DFT results

## ordered Ta0.5Nb0.5Pt4 (P4/m)
PET-OMAD-S (machine-learned potential) results
cell volume per atom: 15.3 A^3/atom

## MgLiCuSnS4 (I-4), +2% biaxial strain parallel to (001)
SevenNet-l3i5 (machine-learned potential) results
cell volume per atom: 22.1 A^3/atom

## BaLaNO (Cm)
DFT-r2SCAN results
cell volume per atom: 20.0 A^3/atom

## Cd4In6O12Te (I-43m)
DFT-PBEsol results
cell volume per atom: 19.9 A^3/atom

## Ti4TaV3Mn2 (Amm2), ε_[100] = +2%, uniaxial
DFT-PBEsol results
cell volume per atom: 14.2 A^3/atom

## HfSi4C3Ge2 (Cm)
DFT-PBEsol results
cell volume per atom: 14.4 A^3/atom

## ordered In0.25Ga0.25Al0.5N (Pmm2)
GAM results
cell volume per atom: 12.3 A^3/atom

## ordered Hf0.5Ti0.5SnC2 (P3m1)
DFT-PBEsol results
cell volume per atom: 15.1 A^3/atom

## RhAu (I41/amd)
PET-OMat-S (machine-learned potential) results
cell volume per atom: 16.0 A^3/atom

## delafossite copper(I) gallium oxide (R-3m)
SevenNet-0 (machine-learned potential) results
cell volume per atom: 11.3 A^3/atom
measured: volume 11.32 Å³/atom (diffraction)

## YRhSe (F-43m)
SevenNet-0 (machine-learned potential) results
cell volume per atom: 21.5 A^3/atom

## CdS (cadmium monosulfide) (I4/m)
DFT-HSE06 results
cell volume per atom: 30.4 A^3/atom
measured: CdS (F-43m): volume 24.81 Å³/atom (diffraction)

## ScSi2 (scandium disilicide) (Cmcm)
DFT-r2SCAN results
cell volume per atom: 16.8 A^3/atom
measured: ScSi2 (P6/mmm): volume 14.97 Å³/atom (diffraction)

## HfMoGe (Pnma), +0.5% biaxial strain parallel to (010)
DFT-PBEsol results
cell volume per atom: 16.8 A^3/atom

## BaInZnGa2 (F222)
MACE-MPA-0 (machine-learned potential) results
cell volume per atom: 24.5 A^3/atom

## Sc3ZrCu2 (P4/mmm)
AM05 results
cell volume per atom: 18.7 A^3/atom

## CoTeI (Pmmn), ε_[100] = +2.4%, uniaxial
rVV10 results
cell volume per atom: 27.3 A^3/atom

## LaY3O6 (R3)
DFT-r2SCAN results
cell volume per atom: 15.2 A^3/atom

## HfVN2 (P-6)
vdW-DF2 results
cell volume per atom: 11.0 A^3/atom

## AgAu2TeSe3I (Cm), ε_[001] = -1.5%, uniaxial
DFT-r2SCAN results
cell volume per atom: 29.1 A^3/atom

## Sc2TaTi3Fe6 (I4mm)
r2SCAN+rVV10 results
cell volume per atom: 13.5 A^3/atom

## B7P2Bi3Sb2 (R3m), under 7.5 GPa
DFT-HSE06 results
cell volume per atom: 16.0 A^3/atom

## RuCu2Al3 (P-3m1)
PET-MAD-S 1.6 (machine-learned potential) results
cell volume per atom: 13.0 A^3/atom

## MnPd8 (I4/mmm)
DFT-r2SCAN results
cell volume per atom: 14.9 A^3/atom

## NbW2MoSi8 (Cmmm)
PET-OMat-S (machine-learned potential) results
cell volume per atom: 13.9 A^3/atom

## AlBP2 (Pmn2_1), ε_[001] = +1.6%, uniaxial
MACE-MPA-0 (machine-learned potential) results
cell volume per atom: 15.9 A^3/atom

## SrMgAg5 (I-4m2)
PET-OMAD-S (machine-learned potential) results
cell volume per atom: 19.9 A^3/atom

## AlGe2Sb (I-42d), +1.6% biaxial strain parallel to (001)
LAK results
cell volume per atom: 28.4 A^3/atom

## InGa3N4 (P-4m2)
GFN1-xTB (tight binding) results
cell volume per atom: 13.9 A^3/atom

## MgCd3Se2Te2 (Amm2)
DFT-PBEsol results
cell volume per atom: 30.7 A^3/atom

## Mg3Sc3Pt2 (P-62m)
PET-OMat-S (machine-learned potential) results
cell volume per atom: 20.6 A^3/atom

## In2Ga2N3Sb (Pm)
DFT-HSE06 results
cell volume per atom: 17.0 A^3/atom